ScMo2 (space group Fd-3m) was studied in r2SCAN with the coupling to phonons, where its r2SCAN Sommerfeld coefficient equals 11.13 mJ/(mol K²).

Y6CoBi2 (space group P-62m) was studied in r2SCAN, from the optical spectrum, where its free-carrier plasma energy equals 1.89 eV.

Tl2CeCu2S4 (space group C2/m) was studied in a photodiode's simulation (drift-diffusion, with HSE06's gap and carriers and r2SCAN's spectrum), where its η × f_3dB equals 0.00 GHz and its quantum efficiency at a wavelength of 850 nm equals 0.00 %.

Sc3Rh4Cu (space group R-3m) (pair: Cu Sc) was studied in PET-MAD, in a cluster expansion on structures that the potential relaxed and DFT didn't, where its cluster-expansion ordering energy based on a machine-learned interatomic potential equals 17 meV per atom.

Within r2SCAN with independent particles and HSE06's gap, at long wavelengths, Ag2CdSiTe3S (space group P1) is found to have a zero-frequency birefringence at the independent-particle level of 0.099 and a zero-frequency IPA refractive index n(0) of 2.79.

Within r2SCAN, V8Mo4Cr (space group C2/m) is found to have a net spin moment of 0.00 μB/atom.

Within G0W0@r2SCAN, LaBiF6 (space group Amm2) (start: r²SCAN) is found to have a smallest vertical quasi-particle gap at the G₀W₀ level with an r²SCAN reference of 8.21 eV and an Eg,dir − Eg (G0W0 on r2SCAN) of 0.22 eV.

Within r2SCAN, Gd3Sc5O12 (space group Ia-3d) is found to have an average volume per atom of 13.3 Å3/atom.

Within r2SCAN, tin diselenide (space group Pa-3) is found to have an E_form of -0.17 eV/atom. Experiment gives SnSe2 (P-3m1) a formation enthalpy of -121.34 kJ/mol.

Al2WO6 (space group P-31m) was studied in r2SCAN, where its theoretical Eg (direct) equals 3.26 eV.

BaSrMgTeO6 (space group P4/nmm) (wavelength: 213, thickness: 1200, diameter: 40, bias: 3, gap: HSE06, bands: semilocal) was studied in HSE06, with r2SCAN's spin-orbit correction, where its theoretical photodiode band gap equals 4.35 eV.

Within r2SCAN, LaIn3 (space group Pm-3m) is found to have a shear modulus of elasticity of 30 GPa and an E of 76 GPa.

Ba2Sn3O8 (space group C2/m) was studied in r2SCAN, where its lattice thermal conductivity along the a axis at 300 K from the Boltzmann transport equation with r2SCAN equals 5.23 W m-1 K-1, its lattice thermal conductivity along the b axis at 300 K (BTE, r2SCAN) equals 6.49 W m-1 K-1, its κL along c at 300 K (r2SCAN-BTE) equals 8.00 W m-1 K-1, its phonon mean free path at 50% cumulative lattice thermal conductivity at 300 K (BTE, r2SCAN) equals 61.9 nm, its average LTC at 300 K excluding isotope scattering, from r2SCAN Boltzmann transport calculations equals 6.62 W m-1 K-1 and its four-phonon contribution to the total scattering rate of heat-carrying phonons at 300 K (BTE, r2SCAN) equals 3.6 %.

Within r2SCAN+rVV10, Y3Au4Zn2 (space group Amm2) is found to have a shear modulus of elasticity of 30 GPa and an E of 83 GPa.

Within r2SCAN, LaPd2Si (space group Pnma) is found to have a theoretical band gap of 0.00 eV.

BiScO4 (space group P2/c) was studied in r2SCAN, where its κL along the highest-κ direction at 300 K (r2SCAN, BTE) equals 12.41 W m-1 K-1.

Sr2ZnGe2OS6 (space group P-42_1m) was studied in HSE06, where its theoretical Eg (direct) equals 3.64 eV. In the lab, it shows a band gap of 3.73 eV (optical).

PbTi2O6 (space group C2/m) was studied in r2SCANh, where its average volume per atom equals 11.9 Å3/atom.

Within r2SCAN, alpha-strontium metatantalate is found to have a percentage of the positive CTE contribution offset by negative-Grüneisen modes at 300 K (r2SCAN) of 0.00 %, a direction-averaged CLTE at 300 K (full QHA with r2SCAN) of 7.4 ppm/°C and a thermal pressure slope ΔPth/ΔT from 300 to 1000 K (r2SCAN) of 3.30 MPa/K.

A (310) slab of SrSn3Se4 (space group Pm-3m) was studied in r2SCAN+rVV10, where its surface energy per unit area equals 0.41 J/m^2.

Within HSE06, orthorhombic LuAP is found to have a theoretical band gap of 7.76 eV.

γ-Ba4Ta2O9 (space group P6_3/m) was studied in r2SCAN, where its optical dielectric constant calculated with r2SCAN equals 3.63.

Within Boltzmann equation in the hybrid HSE06, NaBi2FeO6 (space group R3) (remark: without scattering by spins) is found to have a lattice thermal conductivity anisotropy κ_max/κ_min at 300 K (HSE06) of 1.17, a smallest eigenvalue of the HSE06 κl tensor at 300 K of 2.68 W m-1 K-1 and a HSE06-BTE ⟨κl⟩ at 300 K of 2.98 W m-1 K-1.

Y10Sn3Sb3 (space group P-62m) was studied in r2SCAN, where its crystal density equals 5.94 g/cm³, its energy above the convex hull of competing phases equals -2 meV per atom, its E_coh per atom equals 4.65 eV/atom and its DOS(EF) equals 0.64 per eV per atom.